rhombohedral IrRu3GeSi3 in R3, rhombohedral, pressure: 4.5 GPa by GGA-PBEsol => volume 13.1 Å³/atom
tetragonal ScAlN2 in P4/mmm, tetragonal, -2.4% isotropic strain within the (100) plane by GGA-PBEsol => volume 9.6 Å³/atom
tetragonal CoCu2Ga in P4mm, tetragonal by PET-OMat-S (machine-learned potential) => volume 12.1 Å³/atom
orthorhombic ZrWSi in Ima2, orthorhombic by GGA-PBEsol => volume 16.3 Å³/atom
CdC6 in P6/mmm, at 6 GPa by GGA-PBE => volume 13.1 Å³/atom
HfTaSiGe in Pmmm by PET-OMAD-S (machine-learned potential) => volume 16.8 Å³/atom
NbTi3O8 in P63mc by r²SCAN => volume 11.8 Å³/atom
monoclinic Na2In2GeS6 in Cc, monoclinic, under uniaxial strain of -0.8% in the [001] direction by PET-MAD-S 1.6 (machine-learned potential) => volume 25.5 Å³/atom; vs measured: unstrained Na2In2GeS6 (Cc): volume = 25.07 Å³/atom (293 K, diffraction)
orthorhombic Mn3NiZn4 in Cmmm, orthorhombic by GGA-PBEsol => volume 12.5 Å³/atom
monoclinic Au3In2Sn in C2/m, monoclinic by AM05 => volume 20.6 Å³/atom
La2PbSnS6 in P21/c by GGA-PBEsol => volume 24.5 Å³/atom
K2NiO2 in I4/mmm, -1% biaxial strain in the (001) plane by PET-OMat-S (machine-learned potential) => volume 20.3 Å³/atom; vs measured: unstrained K2NiO2 (I4/mmm): volume = 20.06 Å³/atom (diffraction)